formula, space group, case, theory, remark, result, experiment
Mo2NbTaS8, "Pm, No. 6", "uniaxially strained by -3.6% along [010], zero transverse strain", rVV10, -, calculated E_gap 0.00 eV, -
rock-salt strontium selenide, -, -, GLLB-SC, -, electron band mass 0.42 m₀, -
NiPtIr2Si4, "Pm, No. 6", +2.4% biaxial strain parallel to (100), DFT-PBEsol, -, volume 14.4 Å3/atom, -
CaO3, "Pmm2, No. 25", -, SevenNet-0 (machine-learned potential), doubtful: it relaxed to a cell whose proportions differ from the given one's by over 8%, lowest zone-center optical phonon frequency (negative if imaginary) -682.2 cm-1, -
ordered Al0.2Sc0.8N, "I4/m, No. 87", -, PET-OMat-S (machine-learned potential), -, bulk elastic modulus 200 GPa, -
NaFeF3 (sodium iron trifluoride), "Cmcm, No. 63", +1.5% biaxial strain parallel to (010), DFT-PBE, -, largest local spin magnetic moment μ_spin 3.565 μ_B, "NaFeF3 (Pnma): ordered moment = 4.25 μB (for Fe, at 2 K, by neutron diffraction, on a powder)"
bcc bismuth, -, -, r2SCAN+SOC, -, volume 32.0 Å3/atom, Bi (R-3m): volume = 35.38 Å³/atom (diffraction)
NiMn, P-6m2, -, LAK, doubtful, mean density of states in a window of roughly ±0.2 eV centred on E_F 1.425 states/eV per atom; ⟨v_F⟩ 2.737 10⁵ m/s, -
ordered AlTe0.5Se0.5, "R3m, No. 160", -, r2SCAN+D3(BJ), -, theoretical density 3.864 g/cc; mean distance to the closest neighbouring atom 2.546 Å; a 3.914 Å; c lattice constant 25.31 Å; average distance from the Al site to its 4 nearest neighbors 2.562 Å, -
NbWTi2O8, Immm, "+4.5% uniaxial strain along [100], other dimensions held", CHGNet 0.3.0 (machine-learned potential), -, strain energy per atom 20.71 meV per atom; uniaxial stress (tension positive) 12.99 GPa, -
PbHfBa2O6, "P4/mmm, No. 123", -0.75% biaxial strain parallel to (001), DFT-PBEsol, -, lattice strain perpendicular to the (001) planes 0.421 %, -
GaIn2P2As, "Imm2, No. 44", -, DFT (r2SCAN), -, lowest zone-center optical phonon frequency (negative if imaginary) 61.42 cm-1, -
Rh (metallic rhodium), "Fm-3m, No. 225", -, DFT-PBE, -, bulk elastic modulus 259 GPa, bulk modulus = 270 GPa
Pt2Ir2Mo3W, "Pmm2, No. 25", -, RPBE, doubtful: it includes the strain energy of another functional's geometry, heat of formation -0.29 eV atom⁻¹, -
Ga3Al3N5As, Cm, +2% biaxial strain in the (010) plane, PET-OMat-S (machine-learned potential), -, volume 13.1 Å3/atom, -
MoSnCu6S8, "Pm, No. 6", -1% biaxial strain parallel to (001), DFT-PBEsol, -, a 6.118 Å; unit-cell parameter b 7.379 Å; c lattice constant 6.461 Å; theoretical density 4.853 g/cc; mean distance to the closest neighbouring atom 2.259 Å; shortest Sn–neighbor distance in the first coordination shell 2.416 Å, unstrained MoSnCu6S8 (hemusite): density = 4.47 g/cm³